* ordered In0.5Al0.5Sb (#156), ε = +2% along [11-20], all other strain components zero: DFT (LDA) calculated smallest direct gap 0.374 eV
* Sr4Fe2O7 (Cmce): PBE+U volume 15 Å³ per atom
* BAlAs2 (#164): MACE-MPA-0 (machine-learned potential) volume 16 Å³ per atom
* hexagonal Ag2O (P-3m1): PET-MAD-S 1.6 (machine-learned potential) volume 14 Å³ per atom; vs lab value: Ag2O (Pn-3m): volume 17.98 Å³/atom (diffraction)